r2SCAN meta-GGA run on YFe2Ge3 [Cmmm] finished: E_form = -0.1 eV per atom
r²SCAN+rVV10 run on Na2ZnS2 [I-42d] finished: E_form = -1.2 eV per atom
HSE06 hybrid DFT run on LiMnF4 [P21/c] finished: computed energy band gap = 4.3 eV
r2SCAN meta-GGA run on Li2PtP [P63/mmc] finished: D_calc = 6.91 g/cm^3, energy of cohesion = 3.85 eV per atom, DOS at E_F = 0.33 per eV per atom
r²SCAN+U run on Ba3VSiO7 [P21] finished: average volume per atom = 17 Å3/atom
HSE06+D3 run on KCuGa2Ge2 [R-3m] finished: average volume per atom = 21 Å3/atom
r2SCAN meta-GGA run on Rb2NaCrS4 [Fddd] finished: maximum magnetic moment on an individual atom = 1.01 μ_B, saturation magnetisation μ_0M_s = 0.00 T, energy advantage of parallel spin alignment over the best alternative arrangement = -1 meV per magnetic atom
evGW0 from r²SCAN run on H2SiO2 [P41212] finished: lowest direct quasiparticle bandgap at the evGW₀ level = 11.49 eV
GGA-PBE run on Mn3Fe2Si3 [P63/mcm] finished: maximum magnetic moment on an individual atom = 2.07 μ_B, saturation magnetisation μ_0M_s = 0.00 T, modulus of the electron spin polarization P(E_F) = 0.0 %, energy advantage of parallel spin alignment over the best alternative arrangement = -8 meV per magnetic atom
r2SCAN meta-GGA run on Ag3Ca2F13 [P-1], no spin finished: E_form = -2.2 eV per atom
HSE06 hybrid DFT run on Ba4PI4F [I222] finished: computed smallest valence-to-conduction band separation at the same k-point = 1.94 eV
GGA-PBE run on Ho3NbO7 [Cm] finished: D_calc = 7.88 g/cm^3, energy relative to competing phases = 33 meV per atom
r2SCAN meta-GGA run on Hf2CoCuSn2 [P3m1] finished: rigidity modulus = 72 GPa, Young's modulus E = 182 GPa
r2SCAN meta-GGA run on Y3Pb [Pm-3m] finished: bulk modulus = 49 GPa
r2SCAN meta-GGA run on V2CrB6 [P6/mmm], no spin finished: D_calc = 5.29 g/cm^3, energy of cohesion = 6.15 eV per atom, DOS at E_F = 0.40 per eV per atom
r2SCAN meta-GGA run on Pb2Mg5Se7 [R-3m] finished: E_form = -1.2 eV per atom
r²SCAN+U+rVV10 run on ZnMnGe2O6 [C2/c] finished: computed smallest valence-to-conduction band separation at the same k-point = 1.49 eV
r2SCAN meta-GGA run on SrNi2Sb2 [I4/mmm] finished: average volume per atom = 21 Å3/atom
r²SCAN+U run on MnReF6 [I4/m] finished: maximum magnetic moment on an individual atom = 4.25 μ_B, saturation magnetisation μ_0M_s = 0.18 T
r²SCAN+rVV10 run on Ni2SbTe3 [P21] finished: E_form = -0.2 eV per atom
r2SCAN meta-GGA run on ZrTi6Ta [P-6m2] finished: magnetic moment = 0.0 μB per atom
a fit to the RPA's screening (on r²SCAN's bands) run on AgInS2 [R-3m] finished: screening wavenumber = 1.34 Å⁻¹
r2SCAN meta-GGA run on SrCaMn2Ge2 [P4mm] finished: magnetic moment = 0.0 μB per atom
r2SCAN meta-GGA run on Rb2FeI4 [P21] finished: E_form = -1.2 eV per atom
r²SCAN+rVV10 run on Tl2Hg3Se3S [P-1] finished: average volume per atom = 27 Å3/atom
r2SCAN meta-GGA run on Mn2CrTaO6 [R3] finished: magnetic moment = 0.0 μB per atom
r2SCAN meta-GGA run on K2Au3 [Immm] finished: average volume per atom = 27 Å3/atom [expt.: volume 27.04 Å³/atom (diffraction)]
r2SCAN meta-GGA run on Li2MnF6 [I-42d] finished: E_form = -2.8 eV per atom
r2SCAN meta-GGA run on KTe [P63/mmc] finished: D_calc = 3.29 g/cm^3, energy relative to competing phases = -13 meV per atom, energy of cohesion = 2.58 eV per atom
r2SCAN meta-GGA run on Li3LuIn2Pb2 [Pmmm] finished: magnetic moment = 0.0 μB per atom
r2SCAN meta-GGA run on KNiCuP2 [P4/nmm] finished: average volume per atom = 19 Å3/atom
r2SCAN meta-GGA run on LaNi4Ga [Cmmm] finished: average volume per atom = 15 Å3/atom